At the DFT-HSE06 level, BaScAuTe₃ [Cmcm] (-0.8% (001) biaxial strain) shows a unit-cell edge length a of 4.353 Å, a lattice constant b of 14.73 Å, a c-axis length of 11.26 Å, a crystallographic density Dx of 7.011 g cm⁻³, a mean nearest-neighbour distance of 2.902 Å and a min. Sc–1NN distance of 2.979 Å.
According to DFT-PBEsol, MoNi₅ [P6̄2m] (under an applied pressure of 5 GPa) has a calculated energy gap of 0.0 eV.
According to DFT-PBEsol, ordered Cd₀.₂₅Hg₀.₇₅Te [I4̄2m] (+2% (100) biaxial strain) has an average volume per atom of 35 A^3/atom.
At the DFT (LDA) level, TiNb3Co7Cu [R3m] (remark: doubtful: it includes the strain energy of another functional's geometry) shows a ΔHf of -0.2 eV per atom.
At the DFT (LDA) level, VSe [P6₃/mmc] (-2.4% (101̄0) biaxial strain) (remark: not the ground state) shows a density of states within about 0.2 eV of the Fermi energy of 1.044 states/eV per atom, an average Fermi velocity of 2.261 10⁵ m/s, a DOS spin polarization near EF of 61.74 % and a largest local magnetic moment (spin contribution) of 2.603 μ_B.
At the MS1 level, Na₂FeC₅N₆H₄O₃ [Pnnm] shows an average volume per atom of 14 A^3/atom. In the lab, it shows a volume of 13.72 Å³/atom (293 K, diffraction).
At the PET-OMAD-S (machine-learned potential) level, ordered In₀.₇₅Ga₀.₂₅N [Pm3̄m] shows an average volume per atom of 12 A^3/atom.
At the DFT-r2SCAN level, NaGaSbH [P63mc] shows a conduction-band effective mass of 0.31 m_e.
According to r²SCAN-L, PuGa [Cmmm] has a calculated energy gap of 0.0 eV.
At the DFT-r2SCAN level, Cu₂Bi₂TiO₄SeS [Cmcm] (remark: doubtful: the gap is so narrow that the bands may be inverted) shows a directionally averaged hole effective mass (harmonic mean) of 0.933 m_e.
At the DFT-HSE06 level, MnFe₄Pt₃ [Pmm2] (remark: not the ground state; doubtful: the cell isn't fully relaxed) shows a ΔHf of -0.4 eV per atom.
At the SOGGA11 level, LuGeTeO₆ [P312] (remark: doubtful: the average over energy may be far from the value at the Fermi level itself, and can even change the other way) shows a density of states within about 0.2 eV of the Fermi energy of 0.522 states/eV per atom.
At the DFT-HSE06 level, Ga6P2AsSb3 [P3m1] shows a ΔHf of -0.3 eV per atom.
At the DFT-r2SCAN level, RbCuMnTe2 [I-4m2] (-1.2% uniaxial strain along [001]) shows an average volume per atom of 29 A^3/atom.
According to DFT-HSE06, GeSb₆S₁₀ [R3̄m] has a calculated energy gap of 0.8 eV.
At the DFT-HSE06 level, HfO₂ [Pa3̄] (constrained to the PtO₂ lattice) shows a calculated energy gap of 5.8 eV. Experiment gives unstrained HfO2 (amorphous) a band gap of 5.7 eV (electron energy loss spectroscopy).
According to DFT-PBEsol, SrHfO₃ [Cmcm] (+2% [100] uniaxial strain) has a conduction-band effective mass of 0.55 m_e.
According to DFT-PBEsol, LaYO₃ [Imma] has a ΔHf of -3.6 eV per atom.
At the DD-PBE0 level, BaSrYTaO6 [I-4] shows a calculated energy gap of 5.8 eV.
At the DFT-r2SCAN level, MgZn5S4Te2 [R3] shows a ΔHf of -0.9 eV per atom.
According to DFT-r2SCAN, Ir6Cu3AlIn2 [C2/m] (on the lattice of Ag6Cu3AlIn2) has a calculated energy gap of 0.0 eV.
At the SG4 level, Nb₅C₄N [R3̄m] (under an applied pressure of 10 GPa) shows an average volume per atom of 11 A^3/atom.
At the DFT-r2SCAN level, rhombohedral Bi [R3̄m] (+1.5% [112̄0] uniaxial strain) shows an E_strained − E_unstrained of 1.094 meV per atom and a uniaxial stress (+ tensile, − compressive) of 0.669 GPa.
According to DFT-r2SCAN, Y₂CuZn₄Ga₃ [P4̄m2] (+2% (100) biaxial strain) has a density of states within about 0.2 eV of the Fermi energy of 0.341 states/eV per atom, an E_strained − E_unstrained of 7.649 meV per atom and an average in-plane stress (tensile positive) of 3.160 GPa.